Computed values

## CrAs$_{2}$O$_{7}$ in P2$_{1}$/c
r2SCAN+U results
maximum local magnetic moment: 1.71 Bohr magnetons
J$_{s}$: 0.15 T
energy change from FM to the most stable non-FM ordering: 3 meV per magnetic atom

## Na2C2O4 in Immm
PBE0 results
mean atomic volume: 12 A^3/atom
observed: Na2C2O4 (P21/c): volume = 11.71 Å³/atom (140 K, diffraction)

## half-Heusler LiInSn in F$\bar{4}$3m
PBEsol results
heat of formation: -0.2 eV per atom

## potassium chromite in Fd$\bar{3}$m
r2SCAN+U results
calculated bandgap energy: 2.8 eV

## ScNiSi$_{2}$ in Immm
r2SCAN results
mean atomic volume: 15 A^3/atom

## Re$_{3}$AsS$_{3}$ in R$\bar{3}$
r2SCAN results
ρ$_{calc}$: 9.07 g/cm3
E$_{coh}$: 5.35 eV per atom

## SrMnFe$_{3}$As$_{3}$ in P4/nmm
PBE results
maximum local magnetic moment: 3.38 Bohr magnetons
J$_{s}$: 0.00 T
absolute value of the spin polarization at E$_{F}$: 0.0 %
energy change from FM to the most stable non-FM ordering: -33 meV per magnetic atom

## calcium ferrite in C2/c
r2SCAN+U results
net spin moment: 0.0 μB/atom

## Ni2PdO6 in P-31m
HSE06 results
calculated minimum direct band gap: 2.63 eV

## CsNaLu$_{2}$O$_{4}$ in R$\bar{3}$m
HSE06 results
mean atomic volume: 15 A^3/atom

## LiNbO3-type ferrous titanate
r2SCAN+rVV10 results
net spin moment: 0.0 μB/atom

## LiBaInSb2 in I-4m2
r2SCAN+rVV10 results
net spin moment: 0.0 μB/atom

## ErCrB$_{4}$ in Cmmm
PBE results
G: 208.1 GPa
Young modulus: 472 GPa

## Ca2Cu3O4Cl2 in I4/mmm
r2SCAN results
mean atomic volume: 16 A^3/atom

## InAsF$_{6}$ in R$\bar{3}$m
r2SCAN results
heat of formation: -2.3 eV per atom

## V$_{2}$F$_{7}$ in P2$_{1}$/c
r2SCAN+U+rVV10 results
heat of formation: -3.1 eV per atom

## Cs$_{2}$KNiO$_{4}$ in P2$_{1}$/m
r2SCAN+rVV10 results
mean atomic volume: 21 A^3/atom

## Ba$_{3}$Se$_{2}$Cl$_{2}$ in R$\bar{3}$m
HSE06 results
calculated minimum direct band gap: 3.82 eV

## VCl3 in R-3
PBE results
heat of formation: -1.3 eV per atom
observed: VCl3 (BiI3 type, R-3): formation enthalpy = -581 kJ/mol, or -1.51 eV/atom

## SnP2Se6 in R3, Se vacancy
r2SCAN+rVV10, against HSE06's band edges results
acceptor charge transition level referenced to the VBM: 1.26 eV
deepest defect level measured from the nearest band edge: 0.09 eV

## Sr$_{2}$(BN$_{2}$)(N$_{3}$) in R$\bar{3}$m
r2SCAN+rVV10 results
heat of formation: -0.8 eV per atom

## B1 calcium sulphide
HSEsol results
mean atomic volume: 22 A^3/atom
observed: volume = 23.03 Å³/atom (diffraction)

## BaSb$_{2}$ in P2$_{1}$/m
r2SCAN results
ρ$_{calc}$: 5.82 g/cm3
energy relative to competing phases: -2 meV per atom
E$_{coh}$: 3.27 eV per atom
DOS(E$_{F}$): 0.07 per eV per atom

## RbDySe2 in R-3m
HSE06 results
remark: 4f levels left out
calculated bandgap energy: 2.7 eV

## CaFe$_{2}$Ni$_{3}$ in P6/mmm
r2SCAN results
mean atomic volume: 14 A^3/atom

## Co3Fe6Ge3O16 in Cm
r2SCAN+U results
heat of formation: -1.6 eV per atom

## ThFeB$_{4}$ in P4/mmm
r2SCAN results
net spin moment: 0.0 μB/atom

## MgMn$_{3}$Te$_{4}$ in I$\bar{4}$2m
r2SCAN+rVV10 results
energy relative to competing phases: 52 meV per atom

## Cs$_{2}$Ag$_{2}$HfTe$_{4}$ in C222
HSE06 results
calculated bandgap energy: 2.1 eV

## Gd2C in P63/mmc
PBE results
net spin moment: 4.9 μB/atom
observed: Gd2C (anti-CdCl2-type layered rhombohedral, R-3m): saturation moment per atom = 5.2 μB (single crystal, 2 K, vibrating sample magnetometry)

## CoWCl$_{5}$ in R3m
r2SCAN+U+rVV10 results
mean atomic volume: 28 A^3/atom

## Cs$_{2}$ZnFeO$_{4}$ in I$\bar{4}$
r2SCAN+rVV10 results
heat of formation: -1.6 eV per atom